Calculated properties

DFT-PBEsol gives Co2Ni2GeSi3 [Pm, monoclinic] a ΔH_f of -0.55 eV/atom.
DFT-PBEsol gives CsCl-type TiRu an average volume per atom of 14.1 Å3/atom. When it is measured, the volume is 14.42 Å³/atom (diffraction).
HSE06@PBE gives Cs2AgYCl6 [Fm-3m, cubic] (+2% equibiaxial strain in (001), other strain components zero) a calculated bandgap of 5.32 eV.
optB88-vdW predicts that AlTaC2 [P63mc] has an average volume per atom of 13.1 Å3/atom.
r2SCAN+SOC predicts that Hf3C2 [P63/mmc, hexagonal] (remark: doubtful) has an average DOS within approximately ±0.2 eV of the Fermi level of 0.230 states/eV per atom.
DFT (r2SCAN) gives Li2MnF6 [P42/mnm] a compression modulus of 59 GPa.
rVV10 predicts that PdPtGeSi [Pm, monoclinic] ((001) plane strained biaxially by +1.5%) has an average DOS within approximately ±0.2 eV of the Fermi level of 0.246 states/eV per atom.
DFT-PBEsol predicts that Cd3In2SnO8 [Cm] (+1.6% biaxial strain in the (010) plane) has an average volume per atom of 14.5 Å3/atom.
PET-OMat-S (machine-learned potential) gives Al4PSb3 [Amm2, orthorhombic] an average volume per atom of 27.7 Å3/atom.
DFT-PBE gives LiNbNCl [P-6m2, hexagonal] (remark: doubtful: the k-mesh, or the interpolation on it, may be too coarse) an average DOS within approximately ±0.2 eV of the Fermi level of 0.517 states/eV per atom.
MACE-MPA-0 (machine-learned potential) predicts that Hf4Ti4Si5 [Cmmm, orthorhombic] (remark: doubtful: it relaxed to a cell whose proportions differ from the given one's by over 8%) has a lowest zone-center optical phonon frequency (negative if imaginary) of -55.16 1/cm.
DFT-PBE predicts that Ba2RuNbO6 [P4/mmm, tetragonal] ((001) plane strained biaxially by +3%) has a cell parameter a of 4.225 Å, a c-axis lattice parameter of 7.981 Å, a D_calc of 6.581 g/cm^3, an average nearest-neighbour interatomic distance of 2.197 Å, a minimum distance from O to its nearest neighbors of 1.942 Å and a longest O–neighbour distance in the first coordination sphere of 2.112 Å.
DFT-PBEsol gives Mg3ZnO4 [P3m1] (+3% biaxial strain in the (11-20) plane) a strain component in the direction normal to (11-20) of -2.728 %.
DFT-PBE gives WMoAl10 [P312, trigonal] (+1% uniaxial deformation along [1-100]) an average volume per atom of 15.6 Å3/atom.
DFT (r2SCAN) gives H3Cu2O3Cl [R-3m, rhombohedral] ((10-10) plane strained biaxially by +1.6%) (remark: doubtful: the cell's symmetry or starting geometry may have kept it from a lower structure) an average DOS within approximately ±0.4 eV of the Fermi level of 0.410 states/eV per atom, a total energy per atom referenced to zero strain of 1.265 meV atom⁻¹ and an average in-plane normal stress (+ tensile, − compressive) of 1.409 GPa.
CHGNet 0.3.0 (machine-learned potential) predicts that cubic perovskite CsCaBr3 [Pm-3m] (at 1.5 GPa) has an average volume per atom of 36.1 Å3/atom.
DFT (LDA) predicts that GaB2N3 [C2/m, monoclinic] has an average volume per atom of 10.3 Å3/atom.
DFT (r2SCAN) predicts that LuPtIn2 [P4/mmm] has an average DOS within approximately ±0.2 eV of the Fermi level of 0.501 states/eV per atom and an average electron speed at the Fermi level of 7.403 10⁵ m/s.
DFT-PBEsol predicts that MgZn2O3 [P3m1, trigonal] ((0001) plane strained biaxially by -3%) has a total energy per atom referenced to zero strain of 14.60 meV atom⁻¹ and an average in-plane normal stress (+ tensile, − compressive) of -6.761 GPa.
DFT-PBEsol gives HfZr3O8 [Pm, monoclinic] a minimum distance from Zr to its nearest neighbors of 2.050 Å and a longest Zr–neighbour distance in the first coordination sphere of 2.235 Å.
PET-OMAD-S+D3(BJ) (machine-learned potential) predicts that Hg3Zn2SeTe4 [R3m, rhombohedral] has an average volume per atom of 29.6 Å3/atom.
DFT-PBEsol predicts that ZrTi3O8 [P2, monoclinic] (under an applied pressure of 5 GPa) has a longest Zr–neighbour distance in the first coordination sphere of 2.188 Å and a volumetric strain of -2.488 %.
DFT-PBEsol gives In2AlGaAs4 [P3m1] a calculated bandgap of 0.00 eV.
HSE06@PBE predicts that GeSi2N4 [Pm, monoclinic] ((001) plane strained biaxially by +3%) has a calculated bandgap of 4.41 eV.
DFT-PBEsol gives BeS2 [Cccm, orthorhombic] ((001) plane strained biaxially by +3%) a lowest zone-center optical phonon frequency (negative if imaginary) of 130.3 1/cm.
RPBE predicts that YRu3SnSi [P-6m2, hexagonal] (+3.6% equibiaxial strain in (0001), other strain components zero) has an average DOS within approximately ±0.2 eV of the Fermi level of 1.001 states/eV per atom, an electron spin polarization in an energy window around E_F of -26.37 % and a largest on-site spin moment of 0.297 Bohr magnetons.
DFT-PBEsol predicts that CuVOTe [P4/nmm, tetragonal] ((001) plane strained biaxially by +1%) has a strain component in the direction normal to (001) of -0.686 %.
DFT-PBEsol predicts that Si (under an applied pressure of 1.5 GPa) has an average volume per atom of 19.8 Å3/atom. Measurements on Si (Fd-3m) at ambient pressure find a volume of 20.02 Å³/atom (diffraction).
DFT-PBEsol gives LuYAl2O6 [P4/mmm, tetragonal] (under an applied pressure of 4 GPa) a hole conductivity effective mass (directional harmonic mean) of 0.720 m_0.
GW (G0W0 from PBE) predicts that rock-salt AgCl (+3% [001] uniaxial strain, lateral dimensions fixed) has a calculated bandgap of 2.12 eV. As measured, unstrained AgCl (Fm-3m) has a band gap of 3.2 eV (298 K).
MACE-MPA-0 (machine-learned potential) gives Li2LaCd [Fm-3m] a shear modulus (VRH average) of 9.07 GPa, a Young's modulus (Voigt–Reuss–Hill average) of 24.04 GPa, an elastic stiffness constant C11 of 35.60 GPa, an elastic stiffness constant C12 of 16.51 GPa, an elastic stiffness constant C44 of 8.77 GPa and an isotropic Poisson ratio (VRH) of 0.325.
DFT-PBEsol predicts that GeSc2Se2Te2 [Imm2, orthorhombic] (-1% uniaxial deformation along [010]) has a longest Sc–neighbour distance in the first coordination sphere of 2.911 Å and a mean ε_trans of 0.107 %.